{"compound": "C2H10BN", "space_group": "P2_1/c", "method": "r²SCAN+rVV10", "computed smallest direct gap [eV]": 6.765}
{"compound": "GaAl4As4Sb", "space_group": "Imm2", "method": "MACE-MPA-0 (machine-learned potential)", "lowest optical phonon at the zone centre (negative if imaginary) [cm⁻¹]": 57.01}
{"compound": "Ru (elemental ruthenium)", "space_group": "Pm-3n", "method": "GGA-PBEsol", "volume [Å³/atom]": 14, "experiment": "Ru (P63/mmc): volume 13.57 Å³/atom (diffraction)"}
{"compound": "FeB (iron monoboride)", "space_group": "P-6m2", "system": "-0.75% axial strain in the [1-100] direction", "method": "WC", "density of states within about 0.2 eV of the Fermi level [states/eV per atom]": 0.436, "mean Fermi velocity [10⁵ m/s]": 3.661}
{"compound": "MgLi2PbS4", "space_group": "I-42m", "method": "MACE-MPA-0 (machine-learned potential)", "lowest optical phonon at the zone centre (negative if imaginary) [cm⁻¹]": 91.91}
{"compound": "Ga2O3 (gallium sesquioxide)", "space_group": "Pnma", "system": "+2.25% axial strain in the [100] direction", "method": "TPSSh", "computed smallest direct gap [eV]": 2.753, "experiment": "unstrained Ga2O3 (β, C2/m): smallest direct gap 4.9 eV (ARPES)"}
{"compound": "TaIr8", "space_group": "I4/mmm", "method": "GGA-PBEsol", "volume [Å³/atom]": 14}
{"compound": "RbZnAuTe2", "space_group": "Cmme", "system": "(010)-plane biaxial strain: +2.4%", "method": "CHGNet 0.3.0 (machine-learned potential)", "volume [Å³/atom]": 36}
{"compound": "corundum-type diindium trisulfide", "system": "+1.5% axial strain in the [0001] direction", "method": "HSE06", "computed band gap [eV]": 1.4, "experiment": "unstrained In2S3 (beta, tetragonal, I41/amd): band gap 2.0 eV (single crystal, optical absorption)"}
{"compound": "MnCN2", "space_group": "P-6m2", "system": "on the lattice of FeCN2", "method": "GGA-PBEsol", "magnetic moment [μB/atom]": 0.0}
{"compound": "Mg2Mn2S3Se", "space_group": "Cm", "system": "under uniaxial strain of +3% in the [001] direction, other dimensions fixed", "method": "GGA-PBEsol", "magnetic moment [μB/atom]": 0.0}
{"compound": "BaVSbO6", "space_group": "P312", "method": "HSE06", "computed band gap [eV]": 3.1}
{"compound": "NbWIrCu", "space_group": "Pmm2", "method": "GGA-PBEsol", "formation energy [eV/atom]": -0.1}
{"compound": "PbCd2ZnSe4", "space_group": "P1", "system": "P1 order with 58% unlike pairs", "method": "LDA", "remark": "doubtful: it includes the strain energy of another functional's geometry", "formation energy [eV/atom]": -0.5}
{"compound": "NiGaF6", "space_group": "R-3", "system": "ferromagnetically ordered", "method": "HSE06", "largest spin moment on one atom [μB]": 0.891}
{"compound": "Lu2O", "space_group": "P-3m1", "method": "LDA", "density of states within about 0.2 eV of the Fermi level [states/eV per atom]": 1.011, "mean Fermi velocity [10⁵ m/s]": 3.041}